First-principles data

Experiment gives AgGd (Pm-3m) a = 3.64 Å (diffraction). Within r²SCAN, CsCl-type AgGd is found to have a density of 9.056 g/cm3, an average distance from each atom to its closest neighbor of 3.161 angstrom, a cell parameter a of 3.650 angstrom and an average distance from the Gd site to its 8 nearest neighbors of 3.161 angstrom.

In experiments on Pd (cubic, Fm-3m), the density is 12 g/cm³ (293 K). hcp Pd (space group P6_3/mmc) (started as hcp) was studied in GGA-PBE, where its density equals 11.49 g/cm3, its average distance from each atom to its closest neighbor equals 2.766 angstrom, its cell parameter a equals 2.766 angstrom, its c equals 4.641 angstrom and its closest interatomic contact involving palladium equals 2.766 angstrom.

Zn2Ge2Se3Te3 (space group Cm) was studied in PBE+D3(BJ), where its density equals 5.668 g/cm3, its average distance from each atom to its closest neighbor equals 2.519 angstrom, its cell parameter a equals 14.29 angstrom, its cell length b equals 3.533 angstrom, its c equals 10.50 angstrom and its conventional unit cell angle β equals 98.13 deg.

Within r²SCAN, BiKO2 (space group R-3m) is found to have a density of 6.675 g/cm3, an average distance from each atom to its closest neighbor of 2.518 angstrom, a cell parameter a of 3.592 angstrom, a c of 18.71 angstrom and an average distance from the K site to its 6 nearest neighbors of 2.778 angstrom.

Within GGA-PBE, La3InB (space group Pm-3m) is found to have a density of 5.928 g/cm3, an average distance from each atom to its closest neighbor of 2.889 angstrom, a cell parameter a of 5.336 angstrom and an average distance from the B site to its 6 nearest neighbors of 2.668 angstrom.

Within GGA-PBE, PbRuO3 (space group Pm-3m) is found to have a density of 9.316 g/cm3, an average distance from each atom to its closest neighbor of 2.160 angstrom, a cell parameter a of 3.990 angstrom and an average distance from the Pb site to its 12 nearest neighbors of 2.821 angstrom.

SnBaNa2O4 (space group P-6m2) was studied in GGA-PBE, where its density equals 4.204 g/cm3, its average distance from each atom to its closest neighbor equals 2.197 angstrom, its cell parameter a equals 4.184 angstrom, its c equals 9.534 angstrom and its average distance from the Ba site to its 3 nearest neighbors equals 2.416 angstrom.

In experiments on BaBr2 (Pnma), the density is 4.781 g/cm³ (orthorhombic, 298 K) and a = 8.276, b = 4.956, c = 9.919 Å (diffraction, on the paper's own axes). Within GGA-PBEsol, orthorhombic BaBr2 is found to have a density of 5.024 g/cm3, an average distance from each atom to its closest neighbor of 3.237 angstrom, a cell parameter a of 8.155 angstrom, a cell length b of 4.899 angstrom, a c of 9.831 angstrom and an average distance from the Br site to its first coordination shell of 3.555 angstrom.

MgCdSSe (space group P3m1) was studied in GGA-PBE, where its density equals 3.891 g/cm3, its average distance from each atom to its closest neighbor equals 2.566 angstrom, its cell parameter a equals 4.220 angstrom, its c equals 13.71 angstrom and its average distance from the Mg site to its 4 nearest neighbors equals 2.564 angstrom.

Within GGA-PBE, GaAlP2 (space group Ima2) is found to have a density of 3.153 g/cm3, an average distance from each atom to its closest neighbor of 2.383 angstrom, a cell parameter a of 7.789 angstrom, a cell length b of 7.788 angstrom and a c of 11.02 angstrom.

Ga4Sb3Bi (space group Cm) (Cm order with 46% unlike pairs) was studied in GGA-PBEsol, where its density equals 6.049 g/cm3, its average distance from each atom to its closest neighbor equals 2.656 angstrom, its cell parameter a equals 14.32 angstrom, its cell length b equals 8.691 angstrom, its c equals 10.39 angstrom and its conventional unit cell angle β equals 133.5 deg.

As measured, Fe (Fm-3m) has a density of 7.65 g/cm³ (γ, fcc, high-temperature phase) and a = 3.656 Å (γ, fcc, high-temperature phase, above 908 C). Within GGA-PBE, fcc Fe (space group Fm-3m) (remark: not the ground state) is found to have a density of 8.799 g/cm3, an average distance from each atom to its closest neighbor of 2.461 angstrom, a cell parameter a of 3.480 angstrom and an average distance from the Fe site to its 12 nearest neighbors of 2.461 angstrom.